Calculated properties

At the BLYP level, MnCrCaP2 [I-4m2] (+3% biaxial strain in the (100) plane, other dimensions held) shows a net magnetic moment μ of 0.62 μB/atom.
At the DFT (PBEsol) level, Co3PtN [Pm-3m] (-1% biaxial strain in the (001) plane) shows a net magnetic moment μ of 0.99 μB/atom.
According to EV93, FeLaCa2O6 [Fm-3m] (remark: not the ground state) has a net magnetic moment μ of 0.30 μB/atom.
At the DFT (r2SCAN) level, MoCs2OBr5 [I4mm] shows a net magnetic moment μ of 0.11 μB/atom.
According to mTASK, HgMn2Mg3S6 [P3m1] (remark: not the ground state) has a net magnetic moment μ of 0.83 μB/atom.
At the vdW-DF2 level, CuMoVTa [F-43m] shows a net magnetic moment μ of 0.12 μB/atom.
According to DFT-LDA, MnCo2Sn3 [Cmmm] (+2% biaxial strain in the (100) plane) has a net magnetic moment μ of 0.53 μB/atom.
At the DFT-LDA level, Co5Nb [Cmmm] shows a net magnetic moment μ of 0.75 μB/atom.
In the lab, unstrained TaGdO4 (C2/c) shows a saturation moment per atom of 1.147 μB (powder, saturating magnetisation at 2 K and 9 T). At the DFT (r2SCAN) level, M'-TaGdO4 (+3% shear strain between [010] and [100]) shows a net magnetic moment μ of 1.17 μB/atom.
According to r2SCAN-L, Fe7Al2 [P-3m1] (+2.4% biaxial strain in the (0001) plane) has a net magnetic moment μ of 1.81 μB/atom.
At the r2SCAN+rVV10 level, CoV [Pm-3m] shows a net magnetic moment μ of 0.98 μB/atom.
According to DFT (r2SCAN), FeCaSrBaO5 [Imm2] (at 4 GPa) has a net magnetic moment μ of 0.44 μB/atom.